Calculated properties

| Formula | Symmetry | Case | Functional | Remark | Result | measured |
|---|---|---|---|---|---|---|
| ordered Sr0.5Ca0.5TiO3 | I-42m, #121 | - | DFT-PBEsol | - | formation energy -3.27 eV per atom | - |
| Ge3CO8 | C2, #5 | - | SevenNet-0+D3(BJ) (machine-learned potential) | - | lowest optical phonon at the zone centre (negative if imaginary) 79.41 cm⁻¹ | - |
| bcc Ti | - | - | PBE+D3(BJ)-ATM+SOC | - | density of states within about 0.2 eV of the Fermi level 2.152 states/eV per atom; mean Fermi velocity 3.094 10⁵ m/s | - |
| AlScLu2O6 | P-6m2, #187 | - | DFT-HSE06 | - | calculated band gap 4.85 eV | - |
| TaMoTe4 | P-6m2 | -2.4% biaxial strain in the (0001) plane | rev-vdW-DF2 | - | lattice constant a 3.519 Å; lattice constant c 14.09 Å; density 8.649 g/cm³; mean distance to the nearest neighbour 2.754 Å; shortest distance from Ta to its first shell of neighbours 2.779 Å; longest distance from Ta to its first shell of neighbours 2.779 Å | - |
| Si-III | - | +3% (001) biaxial strain, out-of-plane dimension fixed | DFT-PBE | - | energy relative to the unstrained cell 20.09 meV/atom; mean in-plane stress, positive in tension 5.580 GPa | - |
| NbHfO4 | P-4m2, #115 | +2.4% uniaxial deformation along [001] | DFT-PBEsol | - | density of states within about 0.2 eV of the Fermi level 0.649 states/eV per atom; energy relative to the unstrained cell 4.936 meV/atom; uniaxial stress, positive in tension 6.495 GPa | - |
| MoTaN2 | P-6m2, #187 | - | DFT-PBEsol | - | density 12.33 g/cm³; mean distance to the nearest neighbour 2.189 Å; lattice constant a 2.888 Å; lattice constant c 5.686 Å; mean distance from the Mo site to its 6 nearest neighbours 2.187 Å | - |
| ZnPbSiSe4 | I-4, #82 | - | DFT-PBEsol | - | electron effective mass 0.71 electron masses | - |
| TaVSe4 | Cmmm, #65 | +1.5% uniaxial deformation along [001] | CHGNet 0.3.0 (machine-learned potential) | - | energy relative to the unstrained cell 0.333 meV/atom; uniaxial stress, positive in tension 0.262 GPa | - |
| Sn3HfSe6S2 | - | 2D sheet, -0.75% in-plane biaxial strain | DFT-PBE | - | electron affinity 5.59 eV | - |
| In2NAs | P-4m2, #115 | - | DFT-PBEsol | doubtful | density of states within about 0.2 eV of the Fermi level 0.154 states/eV per atom | - |
| ordered NaAuTe0.5Se0.5 | P4mm, #99 | under 0.5 GPa | PET-MAD-S 1.6 (machine-learned potential) | - | volume 23.3 Å³ per atom | - |
| B3Al3P5As | Pmm2, #25 | - | DFT-PBE | - | volume 16.4 Å³ per atom | - |
| ordered PdNiGe0.5Si1.5 | Pm, #6 | - | PET-OMat-S (machine-learned potential) | - | shear modulus (Hill average) 51.83 GPa; Young's modulus (Hill average) 138.6 GPa | - |
| cubic BaTiO3 | Pm-3m | +1% uniaxial strain along [110] | GW (G0W0@LDA) | - | calculated band gap 3.08 eV | unstrained BaTiO3 (Pm-3m): band gap = 3.41 eV (thermal gap from high-temperature equilibrium conductivity (above 600 C), conductivity minimum vs PO2) |
| B2 ZnMn | - | - | SCAN | - | largest spin moment on one atom 3.769 μB | Mn0.50Zn0.50 (alloy, β1, CsCl type, Pm-3m): ordered moment = 3.4 μB (for Mn, canted, total Mn moment, neutron diffraction) |
| Pd2LaSi | R-3m, #166 | - | DFT-PBE | - | density of states within about 0.2 eV of the Fermi level 0.518 states/eV per atom; mean Fermi velocity 5.719 10⁵ m/s | - |
| Ba3ZrTi2O9 | P4mm | - | SevenNet-l3i5 (machine-learned potential) | - | volume 14.0 Å³ per atom | - |
| Li3SeS2 | P4/mmm, #123 | under 10 GPa | revPBE+D3(BJ) | - | density of states within about 0.2 eV of the Fermi level 0.259 states/eV per atom | - |
| Mg2RbAsSe | I-4m2, #119 | - | MACE-MPA-0 (machine-learned potential) | - | volume 32.6 Å³ per atom | - |
| ZnNi2Zr2Ge | Amm2, #38 | -2% uniaxial deformation along [010] | DFT-PBE | - | magnetic moment 0.13 μB per atom | - |
| wurtzite InN | P63mc, #186 | -2.4% (11-20) biaxial strain | GFN1-xTB (tight binding) | - | lowest optical phonon at the zone centre (negative if imaginary) 65.60 cm⁻¹ | - |
| clausthalite (PbSe) | - | - | r2SCAN+rVV10 | - | volume 28.8 Å³ per atom | volume = 28.45 Å³/atom (120 K, diffraction) |